Computed values

At the MACE-MPA-0 (machine-learned potential) level, LuBiO2 (R-3m) shows an average volume per atom of 18 Å³ per atom. According to HSE06, tetragonal CuCd2GaS4 (I-42m) has an average volume per atom of 22 Å³ per atom. According to LDA, Mg2YSbO6 (R3) (on the lattice of Mg2YBiO6) has a calculated lowest direct bandgap of 3.480 eV. According to PBEsol, KCuH3 (I4/mmm) (on the lattice of KAuH3) has an incompressibility of 8 GPa. According to SevenNet-0 (machine-learned potential), rhombohedral CoCu2Al4 (R-3m) has an elastic stiffness constant C44 of 43.11 GPa, a νH of 0.360, a polycrystalline P-wave velocity of 5.788 km s⁻¹, a shear sound speed (polycrystalline) of 2.709 km s⁻¹ and a ΘD (elastic) of 378.8 K. According to r2SCAN, monoclinic Pd3Si4 (C2/m) (ε_biax = +2% in the (001) plane) has an average volume per atom of 16 Å³ per atom. In the lab, unstrained HgO (Pnma) shows a volume of 16.07 Å³/atom (diffraction). According to rev-vdW-DF2, orthorhombic HgO (under uniaxial strain of -1.6% in the [010] direction) has an average volume per atom of 17 Å³ per atom. According to PBEsol, orthorhombic ordered Hf0.5Zr0.5OSe (Pmm2) (10 GPa) (remark: doubtful) has an εs of 36. According to rVV10, rhombohedral ordered ReS0.5Se0.5Te (R3m) has an enthalpy of formation of 0.1 eV atom⁻¹. In the lab, unstrained Li3In2 (R-3m) shows a = 4.74, c = 14.7 Å (single crystal, single-crystal X-ray diffraction). According to r2SCAN, rhombohedral Li3In2 (R-3m) (ε_biax = +1% in the (0001) plane) has an a of 4.776 Å, a unit-cell parameter c of 14.58 Å, a density ρ of 4.332 g/cm3, an average distance from each atom to its closest neighbor of 2.850 Å and a maximum first-shell bond length around lithium of 3.322 Å. According to r2SCAN, Sr4Te3 (R-3m) (-2.4% uniaxial strain along [1-100]) has an average volume per atom of 41 Å³ per atom. At the r2SCAN level, tetragonal MnRu4Pb3 (I4/mmm) ((001) in-plane biaxial strain of +1.6%, no out-of-plane cell relaxation) shows a calculated VBM–CBM gap of 0.0 eV.